Simulation summary

* Al1 Ga1 Mg1 Se4 (space group No. 82), pressurized to 2 GPa: DFT-PBEsol directional harmonic mean hole mass ⟨1/mh*⟩⁻¹ 1.068 m₀
* Cu1 Ga1 S6 Ti2 (space group No. 123): DFT-r2SCAN theoretical band-gap energy 0.00 eV
* S4 Ti1 V1, 2D slab: DFT-PBEsol mean density of states in a window of roughly ±0.2 eV centred on EF 0.550 states/eV per atom, spin polarisation near the Fermi level 8.89 %
* Ge2 Ir1 Ni1 (space group No. 31), (001) biaxial strain, ε = +2%: PET-OMat-S (machine-learned potential) strain energy 8.220 meV per atom, average in-plane normal stress (+ tensile, − compressive) 4.164 GPa
* Mg4PbSiO8 (space group F-43m): DFT-PBE electron effective mass m* 0.25 m₀
* Al1 In1 O3 (space group No. 194), pressurized to 3 GPa: DFT-PBEsol low-frequency dielectric constant 10.0
* Cl1 N1 Sn1 (space group No. 156), -2% uniaxial strain parallel to [1-100]: HSE06@PBE theoretical lowest direct bandgap 1.977 eV
* Ti (space group Fm-3m): GFN1-xTB (tight binding) aggregate compressional wave velocity VP 7.415 km/s, S-wave velocity of the polycrystalline material 3.808 km/s, Debye temperature from elastic constants 481.8 K [experiment: Ti (P63/mmc): longitudinal speed of sound = 6.07 km/s (polycrystal, 295 K), transverse speed of sound = 3.11 km/s (polycrystal, 293 K); Ti (α, P63/mmc): Debye temperature = 420 K (calorimetric)]
* cubic perovskite YAlO3 (space group Pm-3m): DFT-r2SCAN compression modulus 225 GPa [experiment: YAlO3 (Pnma): bulk modulus = 192 GPa]
* WMoB4 (space group P-6m2): MACE-MPA-0 (machine-learned potential) total energy with respect to the P-3m1 configuration with 14% unlike-atom pairs 7.286 meV per atom
* CdI2-type magnesium dichloride, (0001) biaxial strain, ε = +1%: DFT (LDA) wavenumber of the lowest-lying optical phonon at the Brillouin zone centre (negative if imaginary) 164.0 cm⁻¹
* titania (space group No. 137), with the lattice vectors of ZrO2: GW (G0W0@PBE) theoretical band-gap energy 2.75 eV [experiment: unstrained TiO2 (anatase, I41/amd): band gap = 3.2 eV]